formula  space group  functional  calculated bandgap [eV]  experimental value
Cd3Ga2O12Te2  I41/acd  DFT-HSE06  2.92  -
In2GaAs3  P3m1  DFT-HSE06  0.33  -
Lu2Be2SiO7  P-421m  DD-r2SCANH with spin-orbit coupling  8.29  -
Y2MgO2Se2  R-3m  DFT-HSE06  3.47  -
Hg2I8Mo3  P-1  r2SCAN+rVV10  1.75  -
AcPbPt  P-62m  DFT-r2SCAN  0.00  -
Mg8Cd8Sn16P31N  P1  HSEsol  1.45  -
Bi15F32O8Tl  P1  G0W0 with spin-orbit coupling  4.97  -
GaNaSe2  I4/mcm  DFT-HSE06  2.64  -
strontium manganite (SrMnO3)  R-3m  DFT-HSE06  3.69  SrMnO3 (4H hexagonal perovskite, P63/mmc): band gap 2.5 eV (film, UV-Vis transmission)
monoclinic Cu2S3Si  Cc  DD-r2SCANH with spin-orbit coupling  2.51  band gap 2.56 eV (powder)
O25Sc10V4  I-4  r2SCAN+U  2.52  -